Q: What does PBEsol+D3(BJ) give for the (11-20) surface plane of trigonal BeCdSSe (P3m1) (9.5 Å thick film)?
A: The EA is 3.69 eV.

Task: estimate the DFT-r2SCAN result for the (0001) surface plane of trigonal Pt7Pd2 (P-31m) (13.5 Å thick film).
Answer: work function Φ 5.77 eV

Task: estimate the DFT (LDA) result for a (100) slab of NiS2 (thickness: approx. 9 Å).
Answer: mean density of states in a window of roughly ±0.2 eV centred on E_F 0.709 states/eV per atom

Q: What does r2SCAN+SOC give for the (1 0 1) surface plane of tetragonal Ba2Rh (P42/mnm) (7.7 Å thick film)?
A: The mean density of states in a window of roughly ±0.2 eV centred on E_F is 0.904 states/eV per atom.

Q: What does PBEsol+DMFT give for Co(Sn) in chalcopyrite ZnSnAs2 (I-42d) (1 out of 10)?
A: The largest lasting magnetic moment of any d shell in the paramagnetic regime is 0.531 μ_B and the largest instantaneous d-electron local moment is 1.469 μ_B.

Q: What does r2SCAN+SOC give for Bi(Ge) (site 1 of 3) in orthorhombic La2Ni3RhGe4 (C222) (1 out of 12)?
A: The mean density of states in a window of roughly ±0.4 eV centred on E_F is 0.614 states/eV per atom.

Task: estimate the DFT-HSE06 result for the (1 1 0) surface plane of tetragonal Cs4TlCl5 (I4) (15.1 Å thick film).
Answer: surface formation energy 0.15 J/m2

Task: estimate the DFT-PBEsol result for the (11-20) surface plane of trigonal PbCdSnS3 (P3m1) (4.0 Å thick film).
Answer: ionization potential 5.08 eV

Q: What does HISS give for hexagonal Y3O (P6322)?
A: The mean density of states in a window of roughly ±0.4 eV centred on E_F is 0.918 states/eV per atom.

Task: estimate the DFT (LDA) result for the (10-10) surface plane of hexagonal Ca6NiSb2 (P-62m) (14.2 Å thick film).
Answer: computed VBM–CBM gap 0.00 eV

Q: What does DFT-r2SCAN give for the (11-20) surface plane of hexagonal Zr4ZnInC2 (P-6m2) (5.0 Å thick film)?
A: The surface formation energy is 1.97 J/m2.

Q: What does DFT-r2SCAN give for Cr(Ir) in Ir (1 out of 27)?
A: The substitution energy E_sub is -0.84 eV.

Task: estimate the DFT-r2SCAN result for In6N2AsPSb2 (Cm).
Answer: K_0 61 GPa

Q: What does DFT-HSE06 give for the (110) surface of LaTa2Fe3 (P4/mmm) (4.3 Å film)?
A: The mean density of states in a window of roughly ±0.2 eV centred on E_F is 0.481 states/eV per atom, the near-E_F spin polarization is -33.58 % and the max. atomic spin moment m_s is 2.675 μ_B.

Q: What does DFT-r2SCAN give for a neutral Cd vacancy in CdZn3Se2Te2 (Amm2) (32-atom cell)?
A: The net magnetic moment of the simulation cell (spin only) is 0.000 μ_B and the max. atomic spin moment m_s is 0.000 μ_B.

Q: What does rev-vdW-DF2 give for Re(Al) in B8 AlAs (1 out of 36) (remark: doubtful)?
A: The mean density of states in a window of roughly ±0.4 eV centred on E_F is 0.308 states/eV per atom.

Task: estimate the DFT-r2SCAN result for O(i)⁰ in cubic K4Ta3BiO12 (Im-3m) (simulation box of 40 atoms).
Answer: max. displacement of host atoms 0.337 Å

Task: estimate the OFR2 result for orthorhombic CaPtAl3 (Fmm2).
Answer: mean density of states in a window of roughly ±0.4 eV centred on E_F 0.433 states/eV per atom

Q: What does DFT-PBEsol give for the (1 0 0) surface plane of orthorhombic CaTiN2 (Pmmn) (9.0 Å thick film)?
A: The EA is 2.42 eV.

Q: What does DFT-PBEsol give for V(Ti)⁰ in cubic NaAu3TiTe4 (P-43m) (pure-element reservoirs, 36-atom supercell)?
A: The E_f is 3.79 eV.

Q: What does MACE-MPA-0+D3(BJ) (machine-learned potential) give for In(Ge) in rhombohedral ordered Mg1.5Zn0.5GeO4 (R-3m) (1 out of 4)?
A: The substitution energy E_sub is 1.91 eV.

Task: estimate the vdW-DF-cx result for the (0 0 1) surface plane of monoclinic In2HfCl2Br4 (C2/m) (17.9 Å thick film).
Answer: computed VBM–CBM gap 2.85 eV

Task: estimate the DFT-PBEsol result for Zr(Y) in tetragonal YCu2BiO2Se2 (P4mm) (1 out of 4).
Answer: substitution energy E_sub 1.98 eV

Q: What does DFT (LDA) give for the (0 1 0) surface plane of orthorhombic PtPd5GeSi2 (Amm2) (22.3 Å thick film)?
A: The work function Φ is 4.85 eV.

Task: estimate the DFT-HSE06 result for tetragonal ScGe2TaO8 (I-4).
Answer: computed widest band gap in the vicinity of the Fermi level 5.279 eV and computed E_gap (HOMO-LUMO) 5.279 eV

Task: estimate the DFT-r2SCAN result for Sr(Tl)⁰ (site 2 of 2) in rhombohedral SrTl2SnCl6 (R3) (simulation box of 30 atoms).
Answer: net magnetic moment of the simulation cell (spin only) 1 μ_B and max. atomic spin moment m_s 0.305 μ_B

Task: estimate the DFT-r2SCAN result for cubic TiN (Pm-3m).
Answer: V/N 11.6 Å^3/atom
In the lab, TiN (Fm-3m) shows a volume of 9.49 Å³/atom (diffraction).

Q: What does DFT-HSE06 give for tetragonal GdOs2Si2 (I4/mmm)?
A: The mean density of states in a window of roughly ±0.4 eV centred on E_F is 0.377 states/eV per atom, the near-E_F spin polarization is -3.16 % and the max. atomic spin moment m_s is 7.147 μ_B.

Q: What does HISS+SOC give for the (1 1 0) surface plane of cubic Fr2NiCl6 (Fm-3m) (7.3 Å thick film)?
A: The computed minimum vertical band gap is 2.712 eV.

Task: estimate the DFT (LDA) result for a (001) slab of MoNi2 (around 11 angstroms thick, outermost nickel swapped out for platinum).
Answer: mean density of states in a window of roughly ±0.2 eV centred on E_F 0.858 states/eV per atom

Q: What does r2SCAN+rVV10 give for Sb(Bi) in double perovskite Bi2MnNiO6 (P21/c) (1 out of 8)?
A: The substitution energy E_sub is 0.50 eV.

Task: estimate the DFT-PBEsol result for monoclinic Ga6Al4As3NP6 (C2).
Answer: formation enthalpy -0.43 eV/atom